DFT results

formula; space group; system; functional; remark; result; lab value
La2FeAlO6; R-3; -; rSCAN; -; highest spin moment of any atom 4.096 μB; -
Al2NP; P3m1; biaxial ε_∥ = +0.5%, (0001) plane; PBEsol; -; minimum optical phonon frequency ω_min at the Γ point (imaginary modes negative) 146.7 cm^-1; -
Hf2SSe3; P-3m1; P-3m1 order with 12% unlike pairs; r²SCAN+rVV10; -; computed E_g (direct) 1.485 eV; Hf2SSe3 (alloy, P-3m1): band gap 1.35 eV (300 K, optical absorption edge)
Sr2CuCl4I2; I4/mmm; -; LDA; doubtful: it relaxed to a cell whose proportions differ from the given one's by over 8%; average volume per atom 30 Å³/atom; -
Cd5Hg3Te8; Pm; -; PET-OMAD-S (machine-learned potential); -; average volume per atom 34 Å³/atom; -
In3CuSn; Cm; -; PET-OMat-S (machine-learned potential); -; formation enthalpy 0.1 eV per atom; -
SnSi3Ge4; P-43m; -; PBE+rVV10L; -; average volume per atom 24 Å³/atom; -
SnSiO4; Cmmm; under +1.5% shear between [010] and [100]; PBEsol; -; "m_h* (harmonic average over directions) 1.371 m0; elastic strain energy 0.430 meV per atom; shearing stress 0.926 GPa"; -
Be3MgS2Te2; R3m; -; MACE-MPA-0 (machine-learned potential); -; "Voigt–Reuss–Hill shear modulus 27.56 GPa; VRH-averaged elastic modulus E 71.39 GPa; elastic stiffness coefficient c11 90.53 GPa; elastic stiffness coefficient c12 43.28 GPa; elastic stiffness coefficient c13 31.91 GPa; elastic stiffness coefficient c33 130.7 GPa"; -
Al2AsSb; R3m; under +4.5% shear between [1-100] and [0001]; HSE06@PBE; -; computed VBM–CBM gap 1.2 eV; -
Ag5MnAsO6; P-31c; -; r2SCAN; -; total magnetic moment per atom 0.4 μ_B/atom; -
LiSc2Pt; Fm-3m; -; SCAN; -; average volume per atom 18 Å³/atom; -
BaSi2; P6/mmm; -; RPBE; -; minimum optical phonon frequency ω_min at the Γ point (imaginary modes negative) -37.67 cm^-1; -
ZrMoO5; Pmn21; -; TPSS; doubtful: it includes the strain energy of another functional's geometry; formation enthalpy -2.5 eV per atom; -
TaSbO5; Cmmm; -; PBE; -; computed E_g (direct) 0.157 eV; -
Ta3Si5; P4/mmm; -; r2SCAN; -; formation enthalpy 0.2 eV per atom; -
Pb3HfZrTiO9; P3m1; biaxial ε_∥ = +2%, (0001) plane; GLLB-SC; -; m_h* (harmonic average over directions) 0.854 m0; -
TiTaAl4; F222; -; PBE; -; "DOS within ~0.2 eV of E_F 1.048 states/eV per atom; electron spin polarization in an energy window around E_F 7.56 %; highest spin moment of any atom 0.266 μB"; -
cubic Laves phase HfW2; -; +3% uniaxial deformation along [111]; SCAN; -; computed VBM–CBM gap 0.0 eV; -
CsCl-type CoFe; -; -; PBE; -; "DOS within ~0.2 eV of E_F 0.657 states/eV per atom; electron spin polarization in an energy window around E_F -55.14 %; highest spin moment of any atom 2.821 μB"; ordered moment 3 μB (CuZn type, for Fe, ordered state)
TaNb2N3; P-6m2; biaxial ε_∥ = +3%, (0001) plane; r2SCAN; -; "DOS within ~0.2 eV of E_F 0.077 states/eV per atom; elastic strain energy 44.78 meV per atom; mean in-plane stress (negative in compression) 21.01 GPa"; -
InGaN2; R3m; -; LDA; doubtful: the gap is so narrow that the bands may be inverted; m_h* (harmonic average over directions) 0.124 m0; -
TaNbMo4P6; Cm; -4.5% biaxial strain in the (100) plane; PET-OMAD-S (machine-learned potential); -; average volume per atom 14 Å³/atom; -
AuCuSn2; R3; -; LAK; doubtful: it includes the strain energy of another functional's geometry; formation enthalpy 0.1 eV per atom; -
Nb2F; Fmmm; -; PBEsol; -; bulk modulus B_0 156 GPa; -
Ni3Al4; C2/m; -; PBEsol; without LO-TO splitting; maximum zone-center phonon frequency (no LO-TO splitting) 377 cm^-1; -
CdCu2O3; P3m1; biaxial ε_∥ = +1.6%, (0001) plane; PBEsol; -; strain component in the direction normal to (0001) -1.586 %; -
ZrHfCN; R3m; -; RPBE; doubtful: it includes the strain energy of another functional's geometry; formation enthalpy -1.4 eV per atom; -
Ga8TeSe7; P3m1; +1% uniaxial deformation along [11-20]; PBE+D3(BJ); -; "unit cell dimension a 3.816 Å; c-axis lattice parameter 31.92 Å; D_calc 5.077 g/cc; mean nearest-neighbour (NN) spacing 2.473 Å; minimum first-shell coordination distance d_min of Te 2.611 Å; d_max from Te to its first coordination shell 2.614 Å"; -
B1 MgO; -; -; PBEsol+D3; -; computed E_g (direct) 4.470 eV; band gap 7.7 eV (approximate)
NaTiV2O6; Cm; -; PBEsol; -; highest spin moment of any atom 1.131 μB; -
MnCoPtNi; Pmmm; -; PBE; -; "DOS within ~0.2 eV of E_F 1.089 states/eV per atom; electron spin polarization in an energy window around E_F 32.92 %; highest spin moment of any atom 2.898 μB"; -